Simulation summary

compound & space group & system & method & mean atomic volume [Å^3/atom] & experimental value \\
\hline
AlAuSe2 & P4_2/m, #84 & - & PBEsol & 27.2 & - \\
SnCdCu2S2Te2 & Fmm2, #42 & - & HSE06 & 25.8 & - \\
Ca2SrBaO2Te2 & P3m1, #156 & under biaxial strain of +3.6% in the (0001) plane & PBEsol & 29.4 & - \\
Zn3SnMgO5 & Imm2, #44 & - & LDA & 12.5 & - \\
PdAu2 & I4/mmm, #139 & - & AM05 & 16.2 & - \\
Zr8Se3S & Imm2, #44 & - & PBEsol & 20.8 & - \\
Y4SiGe3 & Cm, #8 & - & r2SCAN & 22.5 & - \\
GaIn2AsP2 & I-4m2, #119 & - & HSE06 & 24.7 & - \\
NiPtRhW & I-4m2, #119 & - & HSE06 & 13.5 & - \\
Al2Se3 & R-3 & - & PBEsol & 20.7 & Al2Se3 (Cc): volume = 24.63 Å³/atom (diffraction) \\
B2AsSb & R3m, #160 & under biaxial strain of +1.6% in the (0001) plane & PBEsol+D3 & 15.9 & - \\
Ba2NF & R-3m, #166 & under biaxial strain of +1.6% in the (0001) plane & PET-MAD-S 1.6 (machine-learned potential) & 23.6 & - \\